Simulation summary

According to r2SCAN, Sn₃SeTeS [#5] (remark: doubtful: the cells may differ in a second way, such as a distortion that only some of them made, so their differences needn't come from the stated change) has a density ρ of 5.739 g cm⁻³ and an average nearest-neighbour interatomic distance of 2.865 Å.
According to r2SCAN, Sn<sub>2</sub>PbSi [P-6m2] has a density ρ of 6.042 g cm⁻³, an average nearest-neighbour interatomic distance of 2.691 Å, a lattice parameter a of 4.483 Å, a cell parameter along the c axis of 14.93 Å and an average distance from the Pb site to its 4 nearest neighbors of 2.856 Å.
At the r2SCAN level, CdScSbTe [R3m] shows a density ρ of 4.750 g cm⁻³, an average nearest-neighbour interatomic distance of 2.811 Å, a lattice parameter a of 4.652 Å, a cell parameter along the c axis of 22.76 Å and an average distance from the Sc site to its 4 nearest neighbors of 2.831 Å.
At the r2SCAN level, Ca2LaTaSe6 [R-3] shows a density ρ of 5.043 g cm⁻³, an average nearest-neighbour interatomic distance of 2.696 Å, a lattice parameter a of 7.382 Å, a cell parameter along the c axis of 18.29 Å and an average distance from the Ca site to its 6 nearest neighbors of 2.973 Å.
At the HSE06 level, TaNiGa [F-43m] (+1% biaxial strain in the (001) plane) shows a density ρ of 10.98 g cm⁻³, an average nearest-neighbour interatomic distance of 2.477 Å, a smallest first-neighbour distance of gallium of 2.477 Å, a longest Ga–neighbour distance in the first coordination sphere of 2.477 Å and an ε<sub>zz</sub> (z normal to the (001) plane) of -0.757 %.
According to r2SCAN, AuBr [I41/amd] has a density ρ of 7.818 g cm⁻³, a lattice parameter a of 7.155 Å and a cell parameter along the c axis of 9.188 Å. Experimentally, it has a = 6.94, c = 9.252 Å (diffraction). Experimentally, AuBr (phase not stated) has a density of 7.9 g/cm³.
According to r2SCAN, In<sub>2</sub>B<sub>2</sub>AsSb<sub>3</sub> [P-4m2] has a density ρ of 5.883 g cm⁻³, an average nearest-neighbour interatomic distance of 2.452 Å, a lattice parameter a of 4.032 Å, a cell parameter along the c axis of 12.00 Å and an average distance from the B site to its 4 nearest neighbors of 2.367 Å.
At the HSE06 level, K<sub>2</sub>Cd<sub>2</sub>SPo<sub>2</sub> [C2/m] shows a density ρ of 5.020 g cm⁻³, an average nearest-neighbour interatomic distance of 2.820 Å, a lattice parameter a of 14.86 Å, a b-axis length of 4.646 Å, a cell parameter along the c axis of 8.496 Å and an interaxial angle β in the conventional cell of 121.9 °.
At the r2SCAN level, NbCu<sub>3</sub> [Pm-3m] shows a density ρ of 8.641 g cm⁻³, an average nearest-neighbour interatomic distance of 2.681 Å, a lattice parameter a of 3.791 Å and an average distance from the Nb site to its 12 nearest neighbors of 2.681 Å.
According to PBEsol, Ca<sub>2</sub>DyS<sub>3</sub> [P-3m1] has a density ρ of 4.295 g cm⁻³, an average nearest-neighbour interatomic distance of 2.784 Å, a lattice parameter a of 3.942 Å, a cell parameter along the c axis of 9.732 Å and an average distance from the Dy site to its 6 nearest neighbors of 2.779 Å.
At the r2SCAN level, TaVNbRu [Imma] shows a density ρ of 11.35 g cm⁻³, an average nearest-neighbour interatomic distance of 2.725 Å, a lattice parameter a of 6.268 Å, a b-axis length of 6.316 Å, a cell parameter along the c axis of 6.293 Å and a mean bond length at the Ta site for 8-fold coordination of 2.725 Å.
At the r2SCAN level, Ti<sub>4</sub>GaSiN<sub>2</sub> [P-6m2] shows a density ρ of 5.236 g cm⁻³, an average nearest-neighbour interatomic distance of 2.236 Å, a lattice parameter a of 2.988 Å, a cell parameter along the c axis of 13.01 Å and an average distance from the Ti site to its 3 nearest neighbors of 2.083 Å.
According to r2SCAN, CdPb<sub>2</sub>Zn<sub>2</sub>Se<sub>5</sub> [R3m] has a density ρ of 5.890 g cm⁻³, an average nearest-neighbour interatomic distance of 2.615 Å, a lattice parameter a of 4.163 Å, a cell parameter along the c axis of 59.31 Å and an average distance from the Pb site to its 4 nearest neighbors of 2.961 Å.
According to r2SCAN, MgSc<sub>2</sub>O<sub>4</sub> [R3m] has a density ρ of 3.568 g cm⁻³, an average nearest-neighbour interatomic distance of 2.034 Å, a lattice parameter a of 6.206 Å, a cell parameter along the c axis of 14.92 Å and a mean radius of the first coordination shell around the scandium site of 2.092 Å.
At the r2SCAN level, ordered In<sub>0.5</sub>Al<sub>0.5</sub>Sb [Pmn2<sub>1</sub>] shows a density ρ of 4.977 g cm⁻³, an average nearest-neighbour interatomic distance of 2.708 Å, a lattice parameter a of 4.486 Å, a b-axis length of 7.772 Å and a cell parameter along the c axis of 7.375 Å.
At the r2SCAN level, LiNi2Sb [Fm-3m] shows a density ρ of 7.828 g cm⁻³, an average nearest-neighbour interatomic distance of 2.569 Å, a lattice parameter a of 5.933 Å and an average distance from the Li site to its 8 nearest neighbors of 2.569 Å.